{"compound": "HfWO4", "space_group": "P-1", "system": "(1-11) surface", "method": "r2SCAN", "surface energy [J/m²]": 1.45}
{"compound": "HfZrTi2P2", "space_group": "No. 107", "method": "r2SCAN", "net magnetization [μB per atom]": 0.00}
{"compound": "K3InSb2", "space_group": "No. 72", "method": "HSE06 with spin-orbit coupling", "offset of the lowest direct bandgap above the fundamental bandgap (HSE06 hybrid functional with spin–orbit interaction) [eV]": 0.00, "E_g(HSE06) − E_g(HSE06+SOC) [eV]": 0.20}
{"compound": "Sc4As3S(01-18) surface", "space_group": "No. 166", "method": "r2SCAN", "surface energy [J/m²]": 0.69}
{"compound": "La2GeS", "space_group": "No. 141", "method": "r2SCAN", "ΔE_f [eV per atom]": -1.75}
{"compound": "ZnSiO3(010) surface", "space_group": "No. 67", "method": "the study of adsorption in HSE06 (starting from r²SCAN's structures)", "E_ads of OH (HSE06) [eV]": 2.33}
{"compound": "Ti4SiC3 MAX phase", "system": "spin polarisation off", "method": "r2SCAN", "crystallographic density D_x [g/cm^3]": 4.59, "cohesive energy per atom [eV per atom]": 6.72, "DOS at E_F [per eV per atom]": 0.355, "measured": "Ti4SiC3 (P63/mmc): density 4.59 g/cm³ (theoretical density from lattice parameters)"}
{"compound": "K2Pb2O3", "space_group": "I213", "method": "HSE06", "theoretical direct gap E_g^dir [eV]": 2.45}
{"compound": "Ca3Al2N4", "space_group": "C2/c", "method": "r2SCAN", "crystallographic density D_x [g/cm^3]": 3.21, "energy above the lowest-energy combination of other phases [meV per atom]": -10, "cohesive energy per atom [eV per atom]": 4.96, "measured": "Ca3Al2N4 (monoclinic, first polymorph): density 3.097 g/cm³ (single crystal, calculated from X-ray cell)"}
{"compound": "PbMn2F6", "space_group": "No. 162", "system": "V_{Mn}⁰ defect", "method": "r²SCAN+U", "total magnetic moment difference (cell with one vacancy minus perfect cell) [μB]": 7}
{"compound": "RbYTe2", "space_group": "No. 194", "method": "r²SCAN+rVV10", "crystallographic density D_x [g/cm^3]": 4.85, "energy above the lowest-energy combination of other phases [meV per atom]": -137, "cohesive energy per atom [eV per atom]": 4.20}
{"compound": "La3Ti2N6", "space_group": "No. 139", "method": "r2SCAN", "cell volume per atom [A^3/atom]": 14.6}
{"compound": "Ca3SbBr3", "space_group": "Pm-3m", "method": "HSE06", "theoretical direct gap E_g^dir [eV]": 2.45, "theoretical band gap including spin-orbit coupling [eV]": 2.27}
{"compound": "low-temperature Li3AsO4(110) surface", "method": "r2SCAN", "surface energy [J/m²]": 0.55}
{"compound": "CaGe2O5", "space_group": "Pbam", "method": "r2SCAN", "ΔE_f [eV per atom]": -2.29}
{"compound": "Ti3GeO8(101) surface", "space_group": "No. 21", "method": "band alignment in G0W0 (on r²SCAN's bands)", "IP (G0W0, most stable surface) [eV]": 8.39, "EA (G0W0, most stable surface) [eV]": 4.20}
{"compound": "Mg3BN3", "space_group": "No. 123", "system": "Ag_{B} defect", "method": "the study of a defect (r²SCAN, against HSE06's band edges, with one trapped carrier's self-interaction removed)", "mid-gap defect formation energy in the most favourable chemical-potential limit [eV]": 3.41, "formation energy of the defect on its preferred site (Fermi level at midgap, most favourable chemical potentials) [eV]": 3.41}
{"compound": "Ag2HgSiSe3S", "space_group": "Cm", "method": "r2SCAN", "crystallographic density D_x [g/cm^3]": 5.97, "energy above the lowest-energy combination of other phases [meV per atom]": 33, "cohesive energy per atom [eV per atom]": 3.01}
{"compound": "La2Mo3O12", "space_group": "C2/c", "method": "r2SCAN", "cell volume per atom [A^3/atom]": 15.2, "measured": "volume 15.21 Å³/atom (diffraction)"}
{"compound": "MgCd2Te3", "space_group": "Cc", "method": "r²SCAN+rVV10", "crystallographic density D_x [g/cm^3]": 5.11, "energy above the lowest-energy combination of other phases [meV per atom]": 1, "cohesive energy per atom [eV per atom]": 2.67}
{"compound": "Cu2ZnSiSeS3", "space_group": "No. 8", "method": "r2SCAN", "net magnetization [μB per atom]": 0.00}
{"compound": "MnCo5Al4(105) surface", "space_group": "No. 123", "method": "r2SCAN", "surface energy [J/m²]": 2.37}
{"compound": "InGaTeSe", "space_group": "No. 187", "method": "r2SCAN", "crystallographic density D_x [g/cm^3]": 5.18, "energy above the lowest-energy combination of other phases [meV per atom]": 26, "cohesive energy per atom [eV per atom]": 3.07}
{"compound": "CaNiGe2", "space_group": "No. 63", "method": "r2SCAN", "bulk modulus K [GPa]": 85}